Simulation summary

According to r2SCAN, CsF6NaSe (space group P312, no. 149) has an electron band mass of 1.65 m_e. In experiments on unstrained La2O3 (P-3m1), the highest zone-centre phonon is 408 cm⁻¹ (single crystal, Raman spectroscopy). According to r2SCAN, hexagonal lanthana (space group P-3m1) (-0.75% uniaxial strain parallel to [1-100]) (remark: without LO-TO splitting) has an ω$_{max}$(Γ) of 442 cm-1.